Calculated properties

PBEsol predicts that Cd2Hg6S5Se3 [#156] has a density of 7.119 g/cm³, a mean distance to the nearest neighbour of 2.570 Å, a lattice constant a of 4.219 Å, a lattice constant c of 27.62 Å and a mean distance from the Hg site to its 4 nearest neighbours of 2.583 Å. PBEsol predicts that Li2Co3TaO8 [#166] (+1% [0001] uniaxial strain) has a mean electron effective mass of 1.56 electron masses. LDA predicts that CuCr2S4 [#227] (initial space group I41/amd) has a density of states within about 0.4 eV of the Fermi level of 0.464 states/eV per atom, a spin polarisation near the Fermi level of 76.98 % and a largest spin moment on one atom of 2.638 μB. PBE+D3 gives K5AgSe3 [#189] a calculated band gap of 1.1 eV. LDA predicts that a 2D sheet of ordered SnS1.5Se0.5 (uniaxial ε = +6% along the shortest lattice translation) has an energy relative to the unstrained cell of 25.42 meV/atom and a uniaxial stress, positive in tension of 3.303 N/m. PBE+D3(BJ) gives TaMoS4 [#187] a lattice constant a of 3.228 Å, a lattice constant c of 11.99 Å, a density of 6.216 g/cm³, a mean distance to the nearest neighbour of 2.434 Å, a shortest distance from Ta to its first shell of neighbours of 2.452 Å and a longest distance from Ta to its first shell of neighbours of 2.452 Å. PBE gives Hf3FeSi3 [Pnma] a largest spin moment on one atom of 0.000 μB. Measurements on unstrained Cr2O3 (R-3c) find an ordered moment of 2.48 μB (for Cr, by spherical neutron polarimetry). RPBE gives eskolaite (Cr2O3) (applied [11-20]–[1-100] shear of +1.2%) a largest spin moment on one atom of 2.457 μB. As measured, unstrained Ga2O3 (C2/m) has a volume of 10.44 Å³/atom (273 K, diffraction). PBEsol predicts that alpha-Ga2O3 [R-3c] (+1.2% biaxial strain in the (0001) plane) has a volume of 10 Å³ per atom. vdW-DF-cx gives AgAlPCl [#160] a lowest optical phonon at the zone centre (negative if imaginary) of -73.24 cm⁻¹. PBEsol predicts that Ge2ZrTiO6 [I4mm] has a hole mass (harmonic mean over directions) of 0.636 m_e. PBEsol predicts that RbCuCrN2 [#115] has a density of 4.861 g/cm³, a mean distance to the nearest neighbour of 2.153 Å, a lattice constant a of 3.512 Å, a lattice constant c of 6.343 Å and a mean distance from the Cr site to its 4 nearest neighbours of 1.973 Å.